First-principles data

Calculations on Mo3VS7Se (space group P3m1) (-0.5% biaxial strain in the (0001) plane) with rev-vdW-DF2 yield a strain normal to the (0001) plane of 0.221 %.
With GW (G₀W₀@PBE), we obtain for wurtzite ZnS (space group P6₃mc) a computed band gap of 3.22 eV. Experiment gives it a band gap of 3.91 eV (2H, 2 K, gap at Gamma).
With DFT (PBEsol), we obtain for c-In₂O₃ (-1% biaxial strain in the (001) plane) a volume of 13.0 Å³/atom. When unstrained In2O3 (Ia-3) is measured, the volume is 12.94 Å³/atom (diffraction).
Calculations on EuSi₃ (space group P4/mmm) with DFT (PBEsol) yield a formation energy of -0.29 eV/atom.
With DFT (PBE), we obtain for GaInO₃ (space group R3c) a lattice constant a of 5.330 Å, a lattice constant c of 14.04 Å, a density of 6.705 g/cm³ and a mean distance to the nearest neighbour of 2.001 Å.
Calculations on Al₄AgNi₂Co (space group Pmmm) with SevenNet-l3i5 (machine-learned potential) (remark: doubtful: it relaxed to a cell whose proportions differ from the given one's by over 8%) yield a bulk modulus of 162 GPa.
Calculations on beta-AlCo (-2% biaxial strain in the (001) plane) with PET-OMat-S (machine-learned potential) yield a lowest optical phonon at the zone centre (negative if imaginary) of 334.3 cm⁻¹.
Calculations on Al₃InN₄ (space group Pm) with GW (G₀W₀@PBEsol) yield a computed smallest direct gap of 3.220 eV.
Calculations on AuGaSeTe (space group P-6m2) with DFT-LDA (remark: doubtful: it includes the strain energy of another functional's geometry) yield a formation energy of 0.01 eV/atom.
With DFT (PBEsol), we obtain for Zr₂CAl MAX phase (space group P6₃/mmc) a density of 5.405 g/cm³, a mean distance to the nearest neighbour of 2.467 Å, a lattice constant a of 3.290 Å, a lattice constant c of 14.52 Å and a mean distance from the Al site to its 12 nearest neighbours of 3.166 Å. Measurements on it find a density of 5.3 g/cm³ (theoretical density from lattice parameters) and a = 3.32, c = 14.56 Å.
Calculations on TaP (space group P6̄m2) (at 10 GPa) with DFT (PBE) yield a volume of 15.2 Å³/atom.
With DFT-LDA, we obtain for Ge₂BiSbTe₅ (space group R3m) a formation energy of -0.10 eV/atom.
With DFT (PBEsol), we obtain for SiGe₇ (space group P4̄3m) (+1% biaxial strain in the (110) plane) a volume of 22.9 Å³/atom.
With GW (G₀W₀@LDA), we obtain for wurtzite AlN (space group P6₃mc) (+2.4% shear strain between [0001] and [1-100]) a computed band gap of 5.66 eV. Experiment gives unstrained AlN (wurtzite, P63mc) a band gap of 6.28 eV (300 K).
Calculations on Ga (space group Cmce) (+1% biaxial strain in the (100) plane) with DFT (PBEsol) (remark: doubtful: the k-mesh, or the interpolation on it, may be too coarse) yield a lowest optical phonon at the zone centre (negative if imaginary) of 74.59 cm⁻¹.
Calculations on spinel Cr₂CdS₄ (space group Fd3̄m) (no spin) with DFT (PBE) yield a volume of 18.3 Å³/atom. As measured, Cr2CdS4 (Fd-3m) has a volume of 19.05 Å³/atom (diffraction).
Calculations on a two-dimensional structure of Ni₂SeTe (+2.4% uniaxial strain along a shortest lattice vector, other dimensions held) with rSCAN (remark: doubtful) yield a work function of 5.07 eV.
With PET-MAD-S 1.6 (machine-learned potential), we obtain for SnAu₂S₃ (space group Imm2) a bulk modulus of 54 GPa.
With DFT (PBE), we obtain for ZrCoLu₂O₆ (space group Fm3̄m) (on the lattice of La2CoZrO6) a density of states within about 0.2 eV of the Fermi level of 0.542 states/eV per atom, a spin polarisation near the Fermi level of -77.86 % and a largest spin moment on one atom of 2.498 μB.
Calculations on IrPt3Si4 (space group Pm) with PET-OMat-S (machine-learned potential) yield a volume of 15.1 Å³/atom.
Calculations on CeBaNaAsO₆ (space group F4̄3m) with PBE0 yield a computed band gap of 4.40 eV.
Calculations on ilmenite-type ZnTiO3 (space group R-3) with r2SCAN meta-GGA yield a hole mass (harmonic mean over directions) of 1.438 m_e.
With DFT (PBE), we obtain for Pb₂SbPO₆ (space group Fm3̄m) a hole mass (harmonic mean over directions) of 2.100 m_e.
Calculations on RhNiGa9 (space group Pc) with DFT (PBE) yield a formation energy of -0.25 eV/atom.
With B3LYP, we obtain for TaScBa₂O₆ (space group Pmm2) (+1.5% uniaxial strain along [100]) a computed smallest direct gap of 3.056 eV. Experimentally, unstrained TaScBa2O6 (Fm-3m) has a band gap of 4.66 eV (powder, diffuse reflectance).
With r2SCAN meta-GGA, we obtain for TaPt3Se8 (space group P2/m) (+3.6% biaxial strain in the (100) plane) (remark: doubtful: the average over energy may be far from the value at the Fermi level itself, and can even change the other way) a density of states within about 0.4 eV of the Fermi level of 0.363 states/eV per atom.
With DFT-LDA, we obtain for tistarite (Ti₂O₃) (+0.5% biaxial strain in the (10-10) plane) an energy relative to the unstrained cell of 0.589 meV/atom and a mean in-plane stress, positive in tension of 1.777 GPa.
With PBE+U, we obtain for ZnNiSiO₄ (space group Pnma) a largest spin moment on one atom of 1.810 μB.
Calculations on Ti₆CN₅ (space group C2/m) (+2% biaxial strain in the (100) plane) with GFN1-xTB (tight binding) yield an energy relative to the unstrained cell of 10.24 meV/atom and a mean in-plane stress, positive in tension of 7.673 GPa.
With PET-MAD-S 1.6 (machine-learned potential), we obtain for ZrSi₂ (space group Cmcm) a volume of 16.7 Å³/atom. When it is measured, the volume is 16.71 Å³/atom (diffraction).
With r2SCAN meta-GGA, we obtain for Ti₂HfSiO₈ (space group Pm) a hole mass (harmonic mean over directions) of 1.834 m_e.
Calculations on V₄Mn₃CaO₁₂ (space group Cm) with r2SCAN meta-GGA yield a magnetic moment of 0.95 μB/atom.